DFT results

When the (100) facet of HgBa2AsSb [P2_1/m] (15.3 Å slab) is calculated with DFT-PBEsol, the calculated direct gap E_g,dir is 0.214 eV. When the (100) facet of InSc2Y3N6 [C2/m] (10.0 Å slab) is calculated with TM, the calculated direct gap E_g,dir is 0.883 eV. We ran HSE12s+SOC on the (010) surface of alpha-Rb2Te [Pnma] (11.0 Å film) and found that its calculated direct gap E_g,dir is 2.003 eV. When the (010) facet of ZnCdMgSe3 [Imm2] (8.3 Å slab) is calculated with PBEsol+D3, the calculated direct gap E_g,dir is 1.836 eV. We ran GLLB-SC on an atomically thin sheet of PbFI [P4/nmm] (layer count 2) and found that its calculated direct gap E_g,dir is 3.818 eV. When the (0001) facet of NiMgO3 [R-3] (13.5 Å slab) is calculated with HISS, the calculated direct gap E_g,dir is 3.415 eV. When WSSe [Pmma] is calculated with TASK, the calculated direct gap E_g,dir is 1.692 eV. Experimentally, WSSe (alloy, P63/mmc) has an optical gap of 1.77 eV (1 layer, micro-photoluminescence peak). When the (010) surface of HgSbTeI [Cm] (6.4 Å film) is calculated with DFT (LDA), the calculated direct gap E_g,dir is 0.963 eV. We ran DFT-HSE06 on a slab cut parallel to the (010) plane of ordered GaP0.5As0.5 (~14 Å thick ({11-20} of the parent hexagonal lattice), outermost As replaced by N) and found that its calculated direct gap E_g,dir is 0.955 eV. We ran HISS on the (010) surface of AgZnGaS3 [Cm] (7.6 Å film) and found that its calculated direct gap E_g,dir is 3.585 eV. We ran BEEF-vdW on BiInCs2I6 [R-3] and found that its calculated direct gap E_g,dir is 1.075 eV. When the (010) facet of AlGaTe3 [Cc] (18.9 Å slab) is calculated with DFT (LDA), the calculated direct gap E_g,dir is 0.921 eV. We ran HISS on AlGaNP [Pmc2_1] and found that its calculated direct gap E_g,dir is 1.601 eV. When a (0001) film of Mg3Bi2 (about 14 Å thick, with Sb for the outermost Bi) is calculated with DFT-r2SCAN, the calculated direct gap E_g,dir is 0.750 eV. When the (110) facet of CoLiNa2H6 [Fm-3m] (9.9 Å slab) is calculated with DFT-r2SCAN, the calculated direct gap E_g,dir is 2.186 eV. When the (100) facet of Hg3STe2 [I-4m2] (6.7 Å slab) is calculated with LAK, the calculated direct gap E_g,dir is 0.650 eV.